Computed values

Formula & Space group & System & Functional & Result & expt. \\
\hline
Co2Ge & Pnma & - & DFT (PBEsol) & lattice constant a 4.960 Å; lattice constant b 3.779 Å; lattice constant c 7.148 Å; density 9.443 g/cm³; mean distance to the nearest neighbour 2.348 Å; shortest distance from Co to its first shell of neighbours 2.331 Å & a = 5.02, b = 3.82, c = 7.26 Å (orthorhombic Co2Si-type, XRD, on the paper's own axes); Co2Ge (hexagonal, P63/mmc): density = 8.91 g/cm³ \\
S4SnTi & Imma & +1% uniaxial strain along [001], other dimensions held & DFT (PBE) & energy relative to the unstrained cell 0.283 meV/atom; uniaxial stress, positive in tension 0.574 GPa & - \\